tetragonal RbPd2Bi2 (I4/mmm, #139) by r2SCAN -> volume 28.6 Å³ per atom
rhombohedral Hg2Pt3O8 (R-3m, #166) by r2SCAN -> volume 13.4 Å³ per atom
rhombohedral lithium hexafluorophosphate (R-3, #148) by r2SCAN+rVV10 -> volume 13.0 Å³ per atom
HgZnBe2Te4 (I-4) by r2SCAN+rVV10 -> volume 26.4 Å³ per atom
monoclinic ScZr2O5Br (P21/c, #14) by r2SCAN+D4 -> volume 14.0 Å³ per atom
hexagonal Zr3N2S (P63/mmc, #194) by r2SCAN+rVV10 -> volume 13.7 Å³ per atom
La2C2Te (P3121) by PBEsol -> volume 22.7 Å³ per atom
orthorhombic Ba2PtS3 (Immm, #71) by r2SCAN+rVV10 -> volume 26.7 Å³ per atom
cubic Cs2HgMnCl6 (Fm-3m, #225) by r2SCAN+U+rVV10 -> volume 27.8 Å³ per atom
KThNbO5 (P4/nmm) by r2SCAN -> volume 17.6 Å³ per atom
scheelite-type bismuth arsenate by vdW-DF-cx -> volume 12.7 Å³ per atom; vs measured: volume = 12.58 Å³/atom (diffraction)
tetragonal KInH4 (I41/a, #88) by r2SCAN+rVV10 -> volume 16.2 Å³ per atom
KCrTe2 (R-3m) by r2SCAN -> volume 29.6 Å³ per atom
monoclinic Pt2OsS6 (C2/m, #12) by r2SCAN -> volume 17.6 Å³ per atom
rhombohedral strontium carbonate (R3m, #160) by r2SCAN+rVV10 -> volume 12.5 Å³ per atom; vs measured: SrCO3 (Pnma): volume = 12.76 Å³/atom (diffraction)
vacancy-ordered double perovskite cesium hexabromopalladate(IV) (Fm-3m, #225) by r2SCAN+rVV10 -> volume 32.7 Å³ per atom